Calculations on an In-on-Mn substitution (In_{Mn}) (12-fold site) in antiperovskite tetramanganese nitride [Pm-3m, No. 221] (1 of 32 replaced) with DFT (LDA) (remark: doubtful: it includes the strain energy of another functional's geometry) yield a substitution energy E_sub of -2.07 eV.
With vdW-DF3-opt2, we obtain for SrRu2Ge2 [I4/mmm, No. 139] a near-Fermi-level density of states (DOS, window half-width ≈ 0.4 eV) of 0.506 states/eV per atom.
With PET-OMat-S (machine-learned potential), we obtain for NbFeNi2 [I4/mmm, No. 139] a lowest zone-center optical phonon frequency (negative if imaginary) of 183.8 cm^-1.
With DFT-HSE06, we obtain for Na3CrO4 (100) [I-42m, No. 121] (7.5 Å thick film) a valence band maximum below the vacuum level of 4.22 eV.
With DFT-r2SCAN, we obtain for Sc4Pt2AgZn (11-20) [R-3m, No. 166] (7.0 Å thick film) a near-Fermi-level density of states (DOS, window half-width ≈ 0.2 eV) of 0.757 states/eV per atom.
Calculations on Ca3V2O7 [I4/mmm, No. 139] with PET-OMAD-S (machine-learned potential) yield an atomic volume of 11.2 A^3/atom.
With DFT-r2SCAN, we obtain for the (110) surface of FeCr2Se4 [C2/m] (10.2 Å film) a workfunction of 5.03 eV.
Calculations on Zr2ZnIn [Fmmm, No. 69] with SOGGA yield a near-Fermi-level density of states (DOS, window half-width ≈ 0.4 eV) of 0.746 states/eV per atom.
With PET-OMat-S (machine-learned potential), we obtain for Co2Ni7PtPd2 [I4mm, No. 107] an E_f of 0.00 eV atom⁻¹.
Calculations on Bi substituting for Ge in SrCuPtGe2 [I-4m2] (1 in 10) with DFT-PBEsol yield a near-Fermi-level density of states (DOS, window half-width ≈ 0.4 eV) of 0.408 states/eV per atom.
With PET-OMat-S (machine-learned potential), we obtain for CeNi2Ge2 [I4/mmm, No. 139] an E_f of -0.66 eV atom⁻¹.
Calculations on a (010) film of Ba3Cu2O5 (thickness: approx. 8 Å, indexing: ordered cell) with SOGGA yield a calculated bandgap energy of 0.00 eV.
With DFT-HSE06, we obtain for CeCuOS [P4/nmm, No. 129] a largest atomic spin magnetic moment of 0.906 μB.
With DFT-HSE06, we obtain for alpha-cristobalite silica (001) [P41212, No. 92] (8.8 Å thick film) a CBM depth below vacuum of 3.84 eV. Measurements on SiO2 (amorphous) find an electron affinity of 0.9 eV (300 K, approximate).
With WC, we obtain for Ni9HfTi8 [P31m] (remark: doubtful: it includes the strain energy of another functional's geometry) an E_f of -0.37 eV atom⁻¹.
Calculations on the (100) surface of ScGa [Cmcm] (7.9 Å film) with DFT (LDA) (remark: doubtful: it includes the strain energy of another functional's geometry) yield a specific surface energy of 1.63 J/m2.
With DFT-PBEsol, we obtain for Cs2TaF2Br4 [C2/m, No. 12] an E_f of -2.02 eV atom⁻¹.
Calculations on MgCd2STe2 [P3m1, No. 156] with WC yield a hole eff. mass (directional harmonic avg.) of 0.216 m_0.
With MACE-MPA-0+D3(BJ) (machine-learned potential), we obtain for Cd3HgS4 [Pm] an E_f of -0.56 eV atom⁻¹.
Calculations on Na substituting for Sr in Sr6TaO8 [Fm-3m] (1 in 12) with DFT-PBEsol yield a substitution energy E_sub of 0.21 eV.
With DFT-r2SCAN, we obtain for a (10-10) film of Sc3Ru2Ir (about 8 Å thick ({211} on the underlying cubic axes), with Co for the outermost Ir) a magnetic moment per atom of 0.12 μB per atom.
Calculations on a neutral interstitial O atom (O_{i}) in Mg2WRh3 [P4/mmm, No. 123] (24-atom supercell, elemental reference states) with DFT-r2SCAN yield a formation energy of -2.15 eV.
Calculations on Cd2HgZn2Se5 (11-20) [R3m, No. 160] (8.3 Å thick film) with SG4 yield a CBM depth below vacuum of 4.21 eV.
Calculations on cubic calcium hexafluorozirconate (001) [Fm-3m, No. 225] (8.5 Å thick film) with DFT-PBEsol yield a valence band maximum below the vacuum level of 9.73 eV.
With MS0, we obtain for ordered MoS0.6Se1.4 [Cm, No. 8] (remark: doubtful) an electron effective mass of 0.63 m_0.
With SevenNet-0+D3(BJ) (machine-learned potential), we obtain for TeP2O6F2 [P-3] an E_f of -1.98 eV atom⁻¹.
Calculations on a Li-on-Cu substitution (Li_{Cu}) (site 1 of 3) in Co7Cu3 [P3m1, No. 156] (16.7% Li doping) with vdW-DF-cx yield a near-Fermi-level density of states (DOS, window half-width ≈ 0.4 eV) of 0.876 states/eV per atom, a spin polarization ratio near the Fermi energy of -46.99 %, a total spin magnetic moment of the cell of 21.51 μB and a largest atomic spin magnetic moment of 1.557 μB.
Calculations on a Bi-on-Mo substitution (Bi_{Mo}) (site 1 of 2) in WMoS3Se [Imm2, No. 44] (1 of 4 replaced) with r2SCAN+D3(BJ) yield an a-axis lattice constant of 3.310 Å, a b lattice parameter of 24.83 Å, a c-axis length of 5.721 Å, an average distance from the dopant site to its 6 nearest neighbors of 2.616 Å and a relative change in volume per atom of 5.306 %.
Calculations on RhPt4 [I4/m, No. 87] with DFT-PBEsol yield an atomic volume of 14.7 A^3/atom.
With DFT-HSE06, we obtain for AuAgSb (110) [F-43m, No. 216] (18.2 Å thick film) a calculated bandgap energy of 0.00 eV.
With DFT-r2SCAN, we obtain for Y6MnSn2 (10-10) [P-62m, No. 189] (14.0 Å thick film) a workfunction of 3.09 eV.
With DFT-r2SCAN, we obtain for L12 VPt3 a magnetic moment per atom of 0.36 μB per atom. Measurements on it find a saturation moment per atom of 0.025 μB (4.2 K, high-field magnetization to 150 kOe).